Relaxed structures from a DFT study of interstitial Pd in Dy2O3 (Ia-3)

They can include metastable forms and reference structures, such as a clean host or a free molecule. Learned potentials proposed many of the starting structures, and made any amorphous part.

A periodic cell (Dy64O96Pd, charge -2), relaxed in r2SCAN:
161
Lattice="-10.5989 -10.5989 0 -10.5989 0 -10.5989 0 -10.5989 -10.5989" pbc="T T T"
Dy -10.617 -10.61 -21.155
O -12.102 -11.98 -20.167
O -14.852 -14.43 -19.824
O -17.27 -16.949 -19.682
Dy -13.591 -15.92 -18.546
Dy -13.053 -10.518 -18.463
Dy -15.916 -13.285 -18.214
Dy -10.579 -7.923 -18.187
O -17.277 -14.875 -17.377
O -14.507 -11.842 -17.434
O -9.178 -9.598 -17.433
O -16.933 -19.711 -17.269
O -14.857 -17.422 -17.269
O -11.671 -12.091 -17.301
O -19.669 -17.249 -16.961
O -14.396 -14.598 -16.927
Dy -10.401 -10.909 -15.993
Dy -13.25 -18.218 -15.897
Dy -15.903 -15.917 -15.899
Dy -18.53 -13.569 -15.899
Dy -13.248 -12.95 -15.895
Dy -5.307 -10.607 -15.89
Dy -7.955 -8.298 -15.889
Pd -11.331 -8.591 -15.594
O -14.392 -19.843 -14.87
O -17.4 -17.282 -14.851
O -12.096 -14.577 -14.837
O -8.987 -12.049 -14.715
O -14.505 -9.181 -14.693
O -14.804 -12.054 -14.569
O -11.642 -17.42 -14.524
O -16.925 -14.405 -14.533
O -14.526 -16.96 -14.403
O -9.233 -14.902 -14.403
O -19.811 -14.835 -14.406
O -11.892 -11.776 -14.403
O -6.632 -9.582 -14.389
O -9.371 -9.109 -14.4
O -11.45 -6.618 -14.352
Dy -15.898 -18.559 -13.598
Dy -10.577 -13.302 -13.533
Dy -13.497 -10.56 -13.33
Dy -12.89 -5.324 -13.255
Dy -18.206 -15.9 -13.247
Dy -12.915 -15.92 -13.243
Dy -8.258 -10.606 -13.187
Dy -2.993 -10.612 -13.25
Dy -15.867 -13.215 -12.951
Dy -10.599 -18.561 -12.894
Dy -5.294 -13.272 -12.894
Dy -10.558 -7.965 -12.833
O -11.964 -20.17 -12.08
O -9.239 -16.948 -12.075
O -14.526 -14.842 -12.114
O -6.671 -11.706 -12.093
O -17.259 -11.644 -12.108
O -11.649 -14.433 -11.954
O -20.154 -12.095 -11.962
O -11.949 -9.571 -12.041
O -4.255 -9.116 -12.027
O -6.327 -6.803 -11.975
O -9.186 -6.34 -12.039
O -11.643 -3.813 -11.966
O -9.564 -12.114 -11.921
O -14.843 -9.087 -11.936
O -12.089 -17.286 -11.652
O -17.381 -14.521 -11.661
O -14.366 -11.951 -11.689
O -3.8 -11.999 -11.672
O -6.797 -14.546 -11.616
O -12.088 -6.683 -11.591
O -9.079 -9.249 -11.548
Dy -7.957 -18.212 -10.582
Dy -10.626 -15.918 -10.573
Dy -13.257 -13.58 -10.617
Dy -18.537 -12.912 -10.613
Dy -7.953 -12.931 -10.577
Dy -15.863 -10.603 -10.633
Dy -10.595 -10.612 -10.567
Dy -5.315 -10.62 -10.638
Dy -13.241 -8.307 -10.587
Dy -2.658 -8.322 -10.613
Dy -7.904 -7.605 -10.55
Dy -15.891 -5.315 -10.591
Dy -10.59 -5.309 -10.591
Dy -5.302 -5.322 -10.59
Dy -13.25 -2.995 -10.592
O -9.121 -14.54 -9.555
O -17.375 -9.229 -9.575
O -3.783 -6.695 -9.571
O -12.112 -11.976 -9.539
O -6.758 -9.252 -9.547
O -14.408 -6.692 -9.543
O -9.098 -3.926 -9.549
O -3.882 -9.672 -9.332
O -9.549 -17.392 -9.213
O -14.866 -14.377 -9.248
O -16.929 -12.098 -9.249
O -6.353 -12.116 -9.234
O -11.647 -9.114 -9.198
O -9.554 -6.8 -9.209
O -11.986 -14.836 -9.118
O -9.239 -11.675 -9.077
O -14.527 -9.573 -9.092
O -1.061 -9.099 -9.147
O -6.678 -6.32 -9.114
O -11.972 -4.268 -9.097
O -9.214 -1.057 -9.102
Dy -10.611 -13.261 -8.279
Dy -15.896 -7.963 -8.291
Dy -10.621 -2.646 -8.318
Dy -5.18 -8.084 -8.22
Dy -18.173 -10.602 -7.978
Dy -8.276 -5.308 -7.951
Dy -3.038 -5.266 -7.959
Dy -8.286 -15.888 -7.942
Dy -12.91 -10.602 -7.937
Dy -7.627 -10.606 -7.939
Dy -10.602 -7.955 -7.601
Dy -5.308 -2.637 -7.612
O -14.539 -11.633 -6.797
O -9.278 -9.572 -6.795
O -3.818 -9.153 -6.784
O -4.48 -6.526 -6.788
O -11.978 -6.359 -6.794
O -1.432 -6.314 -6.834
O -6.699 -4.211 -6.789
O -9.538 -14.381 -6.67
O -11.654 -12.101 -6.665
O -6.519 -9.07 -6.7
O -9.585 -3.778 -6.658
O -6.773 -11.958 -6.367
O -12.106 -9.235 -6.331
O -9.115 -6.662 -6.346
O -3.823 -3.867 -6.335
O -6.819 -1.371 -6.345
Dy -5.152 -10.455 -5.472
Dy -3.044 -7.664 -5.462
Dy -13.254 -12.899 -5.293
Dy -10.605 -10.605 -5.293
Dy -7.972 -8.284 -5.286
Dy -10.607 -5.31 -5.3
Dy -0.033 -5.309 -5.304
Dy -5.338 -5.229 -5.274
Dy -7.945 -3.017 -5.287
O -1.509 -3.911 -4.257
O -9.104 -11.969 -4.25
O -6.825 -6.649 -4.231
O -9.581 -9.118 -3.914
O -6.386 -3.78 -3.891
O -4.263 -1.509 -3.925
O -11.969 -11.647 -3.792
O -6.694 -9.532 -3.825
O -3.968 -6.321 -3.81
Dy -10.596 -13.257 -2.988
Dy -5.345 -7.96 -2.948
Dy -8.28 -10.594 -2.661
Dy -7.624 -5.307 -2.625
O -3.932 -4.278 -1.482
O -6.376 -6.794 -1.335
O -9.103 -9.232 -1.031

A periodic cell (Dy64O96Pd, charge -1, atomic moments summing to 0.7 μB), relaxed in r2SCAN with forces of up to 0.20 eV/Å left:
161
Lattice="-10.5989 -10.5989 0 -10.5989 0 -10.5989 0 -10.5989 -10.5989" pbc="T T T"
O -12.083 -11.958 -20.143
O -14.839 -14.392 -19.831
O -17.28 -16.913 -19.701
Dy -13.571 -15.882 -18.559
Dy -12.927 -10.601 -18.557
Dy -10.58 -7.973 -18.264
Dy -15.903 -13.253 -18.217
O -16.934 -19.631 -17.363
O -17.275 -14.845 -17.398
O -14.539 -11.654 -17.401
O -9.279 -9.581 -17.377
O -14.834 -17.375 -17.291
O -11.676 -12.101 -17.258
O -19.701 -17.281 -16.955
O -14.41 -14.53 -16.953
O -12.109 -9.236 -16.946
Pd -8.088 -11.161 -16.619
Dy -13.257 -18.207 -15.911
Dy -15.906 -15.907 -15.921
Dy -18.549 -13.594 -15.905
Dy -13.268 -12.929 -15.902
Dy -7.935 -8.293 -15.913
Dy -10.691 -10.605 -15.847
O -17.398 -17.268 -14.861
O -12.119 -14.55 -14.855
O -14.395 -9.238 -14.868
O -14.375 -19.81 -14.833
O -9.153 -12.089 -14.724
O -11.678 -17.414 -14.528
O -16.941 -14.407 -14.535
O -14.867 -12.1 -14.538
O -9.561 -9.117 -14.526
O -11.634 -6.797 -14.534
O -14.539 -16.933 -14.42
O -19.826 -14.858 -14.41
O -12.001 -11.689 -14.383
O -6.644 -9.519 -14.389
O -9.271 -14.952 -14.345
Dy -15.894 -18.539 -13.584
Dy -10.631 -13.289 -13.559
Dy -18.206 -15.9 -13.259
Dy -13.585 -10.605 -13.262
Dy -8.278 -10.619 -13.268
Dy -12.899 -5.294 -13.252
Dy -12.936 -15.907 -13.246
Dy -2.979 -10.595 -13.239
Dy -10.61 -18.547 -12.919
Dy -15.896 -13.26 -12.92
Dy -5.29 -13.251 -12.935
Dy -10.583 -7.949 -12.917
O -11.976 -20.124 -12.093
O -9.26 -16.948 -12.068
O -14.548 -14.868 -12.084
O -17.245 -11.655 -12.091
O -6.668 -11.655 -12.109
O -11.953 -9.556 -12.115
O -9.22 -6.342 -12.099
O -11.701 -14.404 -11.957
O -20.135 -12.089 -11.987
O -9.564 -12.112 -11.951
O -14.803 -9.114 -11.989
O -4.268 -9.104 -11.968
O -6.345 -6.79 -11.971
O -11.632 -3.799 -11.973
O -17.4 -14.529 -11.656
O -14.371 -11.995 -11.68
O -9.088 -9.238 -11.661
O -12.073 -6.664 -11.656
O -12.117 -17.263 -11.649
O -6.793 -14.528 -11.627
O -3.802 -11.967 -11.632
Dy -10.581 -21.135 -10.588
Dy -8.019 -18.195 -10.57
Dy -10.629 -15.876 -10.599
Dy -13.272 -13.596 -10.581
Dy -18.544 -12.91 -10.608
Dy -7.948 -12.909 -10.602
Dy -15.816 -10.617 -10.611
Dy -10.587 -10.606 -10.613
Dy -5.307 -10.604 -10.607
Dy -13.217 -8.284 -10.614
Dy -2.674 -8.278 -10.601
Dy -7.951 -7.614 -10.61
Dy -10.589 -5.288 -10.599
Dy -5.321 -5.292 -10.583
Dy -13.231 -2.975 -10.597
O -17.174 -9.096 -9.795
O -9.12 -14.499 -9.562
O -12.094 -11.971 -9.566
O -6.807 -9.231 -9.559
O -3.821 -6.66 -9.55
O -14.364 -6.643 -9.579
O -9.086 -3.933 -9.55
O -9.621 -17.281 -9.213
O -14.894 -14.387 -9.208
O -6.348 -12.097 -9.229
O -16.984 -11.997 -9.185
O -11.618 -9.104 -9.243
O -1.121 -9.086 -9.228
O -9.562 -6.809 -9.239
O -9.249 -1.082 -9.188
O -11.996 -14.836 -9.089
O -9.229 -11.638 -9.101
O -3.958 -9.559 -9.104
O -14.465 -9.548 -9.119
O -6.687 -6.362 -9.109
O -11.946 -4.235 -9.098
Dy -18.371 -10.284 -8.382
Dy -10.604 -13.243 -8.294
Dy -5.308 -7.953 -8.292
Dy -15.852 -7.921 -8.346
Dy -10.567 -2.628 -8.262
Dy -8.306 -15.883 -7.958
Dy -12.884 -10.598 -7.958
Dy -7.609 -10.604 -7.954
Dy -8.313 -5.326 -7.951
Dy -3.007 -5.294 -7.94
Dy -10.596 -7.963 -7.613
Dy -5.35 -2.626 -7.555
O -14.507 -11.629 -6.826
O -9.226 -9.566 -6.803
O -11.971 -6.358 -6.81
O -1.375 -6.345 -6.809
O -6.696 -4.336 -6.785
O -9.559 -14.396 -6.674
O -11.639 -12.098 -6.669
O -6.347 -9.108 -6.678
O -4.252 -6.809 -6.672
O -9.593 -3.875 -6.664
O -6.799 -11.974 -6.349
O -12.091 -9.228 -6.347
O -9.113 -6.699 -6.338
O -3.822 -3.924 -6.338
O -6.424 -1.747 -5.788
Dy -10.601 -15.909 -5.319
Dy -13.253 -12.907 -5.297
Dy -15.852 -10.555 -5.329
Dy -10.593 -10.604 -5.3
Dy -5.298 -10.601 -5.309
Dy -7.947 -8.304 -5.298
Dy -2.64 -7.61 -5.311
Dy -10.63 -5.338 -5.295
Dy -5.291 -5.327 -5.286
Dy -7.974 -3.195 -5.213
O -9.095 -11.974 -4.266
O -1.494 -3.929 -4.262
O -6.793 -6.707 -4.248
O -9.556 -9.103 -3.943
O -4.193 -1.473 -3.904
O -11.953 -11.638 -3.801
O -6.658 -9.568 -3.807
O -3.914 -6.366 -3.795
O -6.327 -3.932 -3.849
Dy -10.591 -13.243 -2.994
Dy -5.293 -7.963 -2.978
Dy -8.276 -10.605 -2.656
Dy -7.599 -5.356 -2.602
O -3.916 -4.243 -1.502
O -6.331 -6.795 -1.371
O -9.093 -9.214 -1.122
Dy -5.299 -5.292 -0.011

A periodic cell (Dy32O48Pd), relaxed in r2SCAN with forces of up to 0.21 eV/Å left:
81
Lattice="0 0 -10.5989 0 10.5989 0 10.5989 0 0" pbc="T T T"
Dy 7.941 7.568 -10.592
Dy 5.295 10.565 -10.589
O 3.791 1.336 -9.555
O 6.75 3.842 -9.589
O 1.534 6.634 -9.578
O 9.152 9.218 -9.621
O 9.547 1.47 -9.221
O 1.038 3.767 -9.227
O 9.231 6.268 -9.151
O 6.264 6.708 -9.24
O 4.263 9.078 -9.219
O 6.667 0.996 -9.099
O 3.919 4.204 -9.101
O 1.42 9.57 -9.137
Dy 5.268 2.582 -8.296
Dy 0.15 7.943 -8.35
Dy 7.537 5.112 -7.963
Dy 2.317 5.255 -7.946
Dy 2.996 10.577 -7.937
Dy 8.292 10.568 -7.949
Dy 10.59 2.616 -7.603
Pd 8.297 7.564 -7.594
Dy 5.296 7.921 -7.593
O 1.364 1.018 -6.79
O 9.19 4.185 -6.807
O 3.919 6.31 -6.79
O 4.228 1.477 -6.66
O 6.309 3.731 -6.658
O 1.077 6.782 -6.698
O 9.596 9.124 -6.654
O 6.64 9.588 -6.732
O 9.092 1.342 -6.335
O 1.461 3.918 -6.338
O 6.734 6.634 -6.285
O 3.787 9.2 -6.335
Dy 10.532 5.329 -5.353
Dy 2.623 2.299 -5.294
Dy 7.937 2.943 -5.278
Dy 5.274 5.263 -5.285
Dy 2.645 7.579 -5.294
Dy 5.268 10.588 -5.276
Dy 10.598 10.582 -5.288
Dy 7.915 8.323 -5.137
O 6.782 1.344 -4.229
O 3.782 3.904 -4.249
O 9.079 6.672 -4.21
O 1.491 9.203 -4.246
O 1.034 1.48 -3.929
O 9.545 3.8 -3.943
O 4.243 6.767 -3.919
O 6.289 9.114 -3.864
O 3.901 1.043 -3.791
O 6.657 4.222 -3.791
O 1.343 6.316 -3.824
O 9.225 9.552 -3.753
Dy 5.28 2.628 -2.98
Dy 0.006 7.922 -2.969
Dy 2.96 5.271 -2.66
Dy 2.303 10.581 -2.652
Dy 8.281 5.27 -2.64
Dy 7.587 10.593 -2.608
Dy 10.589 2.638 -2.324
Dy 5.283 7.912 -2.288
O 9.225 1.034 -1.5
O 1.358 4.226 -1.503
O 6.664 6.311 -1.494
O 3.925 9.533 -1.496
O 6.331 1.472 -1.36
O 4.219 3.767 -1.382
O 9.551 6.766 -1.366
O 1.056 9.079 -1.368
O 1.494 1.359 -1.067
O 3.787 6.637 -1.058
O 9.094 3.895 -1.042
O 6.784 9.194 -1.022
Dy 7.949 2.266 -0.002
Dy 2.635 2.957 -0.005
Dy 5.273 5.254 -0.016
Dy 10.596 5.261 -0.007
Dy 2.679 8.275 -0.017
Dy 0.009 10.59 -0.013

A periodic cell (Dy32O48Pd, charge +1, atomic moments summing to 1 μB), relaxed in r2SCAN with forces of up to 0.12 eV/Å left:
81
Lattice="0 0 -10.5989 0 10.5989 0 10.5989 0 0" pbc="T T T"
O 3.829 1.372 -9.589
O 6.807 3.921 -9.573
O 1.531 6.681 -9.583
O 9.124 9.213 -9.581
O 9.56 1.47 -9.267
O 1.074 3.812 -9.269
O 4.288 9.088 -9.263
O 6.377 6.766 -9.235
O 6.687 1.029 -9.128
O 3.948 4.254 -9.137
O 9.264 6.339 -9.085
O 1.41 9.563 -9.146
Dy 0.036 7.987 -8.361
Dy 5.322 2.645 -8.336
Dy 2.367 5.315 -8.007
Dy 7.627 5.291 -7.973
Dy 3.03 10.588 -7.995
Dy 8.289 10.575 -7.982
Dy 0.03 2.61 -7.735
Dy 5.329 7.939 -7.643
O 1.403 1.033 -6.848
O 3.955 6.361 -6.823
O 6.695 9.536 -6.813
O 4.33 1.467 -6.716
O 6.333 3.818 -6.715
O 9.3 4.246 -6.716
O 1.147 6.907 -6.747
O 9.586 9.062 -6.684
O 9.084 1.339 -6.403
O 1.583 3.92 -6.43
O 6.836 6.665 -6.368
O 3.84 9.235 -6.382
Dy 10.586 5.688 -5.453
Dy 2.799 2.272 -5.354
Dy 0.01 10.57 -5.358
Dy 7.84 2.932 -5.338
Dy 5.311 5.312 -5.322
Dy 2.727 7.664 -5.311
Dy 7.936 8.306 -5.311
Dy 5.328 10.568 -5.318
Pd 0.174 3.152 -5.018
O 6.773 1.348 -4.269
O 3.819 3.921 -4.291
O 1.518 9.264 -4.272
O 9.081 6.676 -4.239
O 1.088 1.537 -3.921
O 1.362 6.401 -3.865
O 4.268 6.801 -3.947
O 6.359 9.092 -3.938
O 3.95 1.032 -3.832
O 6.631 4.271 -3.823
O 9.247 9.568 -3.83
O 9.251 3.538 -3.715
Dy 5.306 2.656 -2.998
Dy 0.009 7.988 -2.974
Dy 2.346 0 -2.655
Dy 7.619 0.002 -2.663
Dy 2.979 5.293 -2.699
Dy 8.268 5.276 -2.628
Dy 5.318 7.937 -2.323
Dy 10.59 2.631 -2.164
O 9.227 1.007 -1.474
O 1.383 4.268 -1.508
O 6.685 6.335 -1.503
O 3.948 9.553 -1.531
O 6.354 1.494 -1.394
O 4.258 3.813 -1.404
O 9.559 6.801 -1.385
O 1.074 9.101 -1.391
O 3.814 6.66 -1.084
O 6.816 9.215 -1.063
O 1.519 1.356 -1.038
O 9.122 3.938 -0.978
Dy 7.943 2.294 -0.01
Dy 2.682 2.997 -0.026
Dy 0.027 5.324 -0.014
Dy 5.31 5.297 -0.029
Dy 7.96 7.599 -0.012
Dy 2.687 8.283 -0.034
Dy 0.017 10.573 -0.019
Dy 5.32 10.59 -0.03

A periodic cell (Dy32O48Pd, charge -2), relaxed in r2SCAN:
81
Lattice="0 0 -10.5989 0 10.5989 0 10.5989 0 0" pbc="T T T"
Dy 2.631 2.919 -10.587
Dy 5.228 5.259 -10.593
Dy 7.887 7.54 -10.573
Dy 2.662 8.189 -10.572
Dy 5.33 10.565 -10.582
Dy 8.003 2.406 -10.515
Dy 10.401 5.054 -10.371
Pd 0.058 1.737 -9.699
O 6.563 3.848 -9.65
O 3.827 1.314 -9.556
O 1.456 6.581 -9.509
O 9.011 9.179 -9.53
O 6.294 6.715 -9.218
O 4.254 9.061 -9.222
O 1.351 9.379 -9.172
O 6.737 1.025 -9.079
O 1.21 3.788 -9.106
O 3.907 4.228 -9.078
O 9.106 3.742 -9.046
O 9.164 6.455 -9.05
Dy 5.266 2.607 -8.302
Dy 10.591 7.898 -8.249
Dy 7.674 5.109 -8.051
Dy 2.853 10.592 -8.007
Dy 2.323 5.285 -7.921
Dy 8.323 10.573 -7.926
Dy 5.31 7.906 -7.604
Dy 10.458 2.865 -7.439
O 3.932 6.339 -6.778
O 6.682 9.54 -6.813
O 1.358 1.012 -6.712
O 4.201 1.454 -6.693
O 6.314 3.742 -6.671
O 1.044 6.786 -6.619
O 9.539 9.093 -6.644
O 9.117 4.421 -6.494
O 3.77 9.212 -6.37
O 9.055 1.407 -6.338
O 1.476 3.955 -6.257
O 6.764 6.656 -6.307
Dy 5.27 10.584 -5.352
Dy 10.58 0.001 -5.279
Dy 2.619 2.269 -5.301
Dy 5.295 5.277 -5.313
Dy 2.649 7.602 -5.289
Dy 7.927 8.251 -5.304
Dy 7.911 3.008 -5.227
Dy 0 5.307 -5.188
O 6.746 1.349 -4.264
O 1.453 9.198 -4.291
O 3.776 3.9 -4.241
O 9.087 6.673 -4.215
O 6.298 9.066 -3.958
O 1.031 1.464 -3.926
O 9.569 3.764 -3.881
O 4.234 6.755 -3.922
O 3.928 1.008 -3.835
O 6.633 4.237 -3.779
O 9.194 9.519 -3.776
O 1.378 6.352 -3.749
Dy 5.265 2.617 -2.974
Dy 10.574 7.891 -2.983
Dy 2.36 10.533 -2.677
Dy 7.536 10.585 -2.658
Dy 2.936 5.242 -2.616
Dy 8.266 5.292 -2.637
Dy 10.592 2.572 -2.259
Dy 5.283 7.908 -2.319
O 9.185 0.942 -1.566
O 6.628 6.311 -1.493
O 1.205 8.928 -1.472
O 3.974 9.518 -1.485
O 6.293 1.459 -1.375
O 4.204 3.762 -1.377
O 1.32 4.198 -1.419
O 9.508 6.774 -1.323
O 1.583 1.281 -1.174
O 9.02 3.889 -1.187
O 3.775 6.625 -1.079
O 6.8 9.183 -1.055
Dy 10.429 10.17 -0.255

A periodic cell (Dy32O48Pd, charge +1, atomic moments summing to 1 μB), relaxed in r2SCAN:
81
Lattice="0 0 -10.5989 0 10.5989 0 10.5989 0 0" pbc="T T T"
Dy 0.009 0.002 -10.587
Dy 7.949 2.29 -10.591
Dy 5.305 5.299 -10.588
Dy 5.301 10.585 -10.592
O 1.417 6.593 -9.664
O 6.802 3.918 -9.551
O 9.098 9.219 -9.558
O 3.815 1.366 -9.54
O 9.564 1.491 -9.215
O 1.046 3.75 -9.239
O 6.356 6.803 -9.212
O 4.201 9.063 -9.172
O 6.673 1.02 -9.09
O 3.935 4.234 -9.1
O 9.19 6.299 -9.129
O 1.399 9.464 -9.056
Dy 5.325 2.65 -8.291
Dy 10.48 7.909 -8.319
Dy 2.29 5.189 -8.004
Dy 8.312 0.009 -7.939
Dy 3.031 0.099 -7.878
Dy 7.609 5.279 -7.944
Pd 2.661 7.944 -7.942
Dy 10.595 2.639 -7.592
Dy 5.44 7.978 -7.563
O 1.386 1.055 -6.783
O 9.248 4.269 -6.793
O 3.922 6.423 -6.827
O 6.73 9.588 -6.754
O 6.356 3.798 -6.667
O 1.121 6.825 -6.71
O 9.564 9.085 -6.671
O 4.275 1.538 -6.644
O 9.118 1.37 -6.331
O 1.507 3.923 -6.343
O 6.822 6.668 -6.325
O 3.904 9.294 -6.218
Dy 5.358 0.044 -5.259
Dy 2.663 2.322 -5.265
Dy 7.971 2.998 -5.292
Dy 0.021 5.302 -5.291
Dy 5.313 5.286 -5.295
Dy 7.979 8.298 -5.266
Dy 0.016 10.588 -5.294
Dy 2.696 7.646 -5.174
O 9.13 6.671 -4.26
O 6.852 1.402 -4.196
O 3.821 3.933 -4.248
O 1.503 9.233 -4.222
O 1.055 1.488 -3.923
O 9.588 3.819 -3.943
O 4.289 6.774 -3.91
O 6.37 9.113 -3.903
O 3.954 1.073 -3.77
O 6.676 4.278 -3.825
O 1.39 6.353 -3.79
O 9.243 9.556 -3.794
Dy 5.328 2.66 -2.967
Dy 10.594 7.946 -2.977
Dy 8.295 5.296 -2.662
Dy 2.324 0.015 -2.645
Dy 2.997 5.273 -2.638
Dy 7.626 10.591 -2.622
Dy 10.593 2.628 -2.316
Dy 5.326 7.941 -2.306
O 9.245 1.011 -1.459
O 1.368 4.216 -1.513
O 6.678 6.331 -1.49
O 3.932 9.534 -1.493
O 4.267 3.8 -1.36
O 9.55 6.774 -1.38
O 1.032 9.113 -1.373
O 6.333 1.469 -1.34
O 9.069 3.886 -1.087
O 3.818 6.654 -1.062
O 1.5 1.355 -1.036
O 6.79 9.216 -1.024
Dy 2.625 8.241 -0.109
Dy 2.659 2.966 -0.019
Dy 10.563 5.245 -0.025
Dy 7.942 7.589 -0.017

A periodic cell (Dy32O48Pd, charge +4), relaxed in HSE06 with forces of up to 0.12 eV/Å left:
81
Lattice="0 0 -10.5989 0 10.5989 0 10.5989 0 0" pbc="T T T"
O 3.811 1.379 -9.57
O 6.776 3.938 -9.618
O 1.502 6.664 -9.535
O 4.212 9.076 -9.268
O 8.889 9.141 -9.306
O 9.538 1.488 -9.235
O 1.061 3.786 -9.226
O 6.609 7.013 -9.155
O 6.648 1.091 -9.088
O 3.941 4.298 -9.129
O 1.365 9.606 -9.14
O 9.157 6.593 -8.886
Dy 5.255 2.667 -8.306
Dy 0.245 7.973 -8.244
Dy 2.996 0.032 -7.976
Dy 7.669 5.06 -7.985
Pd 7.959 7.942 -7.956
Dy 8.249 0.227 -7.926
Dy 2.323 5.256 -7.936
Dy 5.073 7.913 -7.668
Dy 0.063 2.618 -7.606
O 6.76 9.293 -7.025
O 1.377 0.989 -6.782
O 9.27 4.196 -6.824
O 3.953 6.279 -6.771
O 9.308 8.873 -6.757
O 4.257 1.501 -6.685
O 6.378 3.799 -6.677
O 7.026 6.745 -6.605
O 1.106 6.81 -6.643
O 3.816 9.222 -6.377
O 9.14 1.351 -6.293
O 1.506 3.909 -6.342
Dy 5.243 0.027 -5.28
Dy 2.649 2.298 -5.305
Dy 7.979 2.983 -5.268
Dy 5.283 5.226 -5.271
Dy 0.017 5.284 -5.298
Dy 2.683 7.596 -5.254
Dy 0.043 0.022 -5.242
Dy 7.928 8.231 -5.07
O 6.785 1.362 -4.311
O 3.831 3.92 -4.282
O 1.515 9.214 -4.254
O 9.092 6.631 -4.21
O 6.295 9.128 -3.951
O 1.034 1.47 -3.933
O 9.573 3.796 -3.92
O 4.313 6.769 -3.94
O 3.936 1.018 -3.83
O 6.688 4.241 -3.798
O 1.394 6.329 -3.81
O 9.239 9.523 -3.814
Dy 5.306 2.635 -3.001
Dy 0.046 7.922 -2.992
Dy 7.61 0.045 -2.68
Dy 3.005 5.293 -2.666
Dy 8.307 5.242 -2.633
Dy 2.315 10.594 -2.647
Dy 0.012 2.653 -2.312
Dy 5.273 7.963 -2.321
O 9.23 1.046 -1.514
O 1.383 4.268 -1.484
O 6.679 6.363 -1.498
O 3.925 9.556 -1.502
O 6.344 1.491 -1.393
O 4.284 3.817 -1.38
O 9.622 6.758 -1.362
O 1.005 9.117 -1.374
O 3.803 6.673 -1.059
O 6.825 9.255 -1.103
O 1.487 1.367 -1.031
O 9.132 3.926 -1.003
Dy 7.989 7.655 -0.243
Dy 5.274 5.265 -0.073
Dy 2.634 8.291 -0.059
Dy 5.301 0.004 -0.014
Dy 0.036 0.06 -0.04
Dy 7.937 2.306 -0.045
Dy 2.669 2.989 -0.008
Dy 0.077 5.259 -0.035

A periodic cell (Dy32O48Pd, charge +3, net moment 1 μB), relaxed in HSE06 with forces of up to 0.17 eV/Å left:
81
Lattice="0 0 -10.5989 0 10.5989 0 10.5989 0 0" pbc="T T T"
O 3.807 1.372 -9.57
O 6.764 3.894 -9.621
O 1.5 6.674 -9.533
O 6.418 6.824 -9.262
O 4.221 9.085 -9.261
O 8.919 9.145 -9.326
O 9.554 1.496 -9.233
O 1.05 3.802 -9.229
O 6.662 1.065 -9.087
O 3.932 4.274 -9.131
O 1.372 9.597 -9.135
O 9.144 6.557 -8.929
Dy 5.262 2.648 -8.309
Dy 0.206 7.989 -8.237
Dy 2.996 0.025 -7.968
Dy 7.626 5.077 -8.004
Pd 7.958 7.943 -7.956
Dy 8.29 0.211 -7.908
Dy 2.323 5.262 -7.944
Dy 5.112 7.897 -7.675
Dy 0.057 2.639 -7.603
O 6.773 9.329 -6.983
O 1.386 1.013 -6.781
O 9.255 4.222 -6.825
O 3.946 6.288 -6.776
O 4.269 1.485 -6.683
O 6.363 3.792 -6.678
O 1.098 6.801 -6.651
O 6.998 6.741 -6.585
O 9.499 9.062 -6.65
O 3.818 9.212 -6.379
O 9.153 1.393 -6.29
O 1.511 3.915 -6.341
Dy 0.034 0.008 -5.259
Dy 5.268 0.005 -5.298
Dy 2.66 2.3 -5.307
Dy 7.973 2.989 -5.274
Dy 5.298 5.249 -5.284
Dy 0.017 5.287 -5.302
Dy 2.674 7.601 -5.263
Dy 7.986 8.28 -5.114
O 6.793 1.355 -4.305
O 3.845 3.927 -4.292
O 9.104 6.647 -4.226
O 1.525 9.22 -4.243
O 6.327 9.114 -3.953
O 1.062 1.492 -3.922
O 9.572 3.801 -3.924
O 4.296 6.769 -3.946
O 3.954 1.009 -3.837
O 6.686 4.244 -3.805
O 1.389 6.329 -3.809
O 9.253 9.537 -3.767
Dy 5.311 2.635 -3.001
Dy 0.048 7.929 -2.978
Dy 7.612 0.032 -2.668
Dy 2.998 5.286 -2.665
Dy 2.32 0.001 -2.648
Dy 8.305 5.256 -2.645
Dy 0.007 2.652 -2.312
Dy 5.27 7.956 -2.335
O 9.232 1.043 -1.508
O 1.364 4.278 -1.476
O 6.665 6.349 -1.546
O 3.93 9.557 -1.504
O 6.345 1.486 -1.389
O 4.257 3.796 -1.391
O 9.589 6.772 -1.36
O 1.023 9.117 -1.367
O 3.794 6.666 -1.07
O 6.813 9.24 -1.087
O 1.472 1.36 -1.021
O 9.124 3.933 -1.008
Dy 7.931 7.606 -0.199
Dy 5.284 5.279 -0.054
Dy 0.02 0.038 -0.029
Dy 5.301 0 -0.011
Dy 7.944 2.298 -0.039
Dy 2.658 2.988 -0.006
Dy 0.051 5.282 -0.015
Dy 2.644 8.285 -0.05
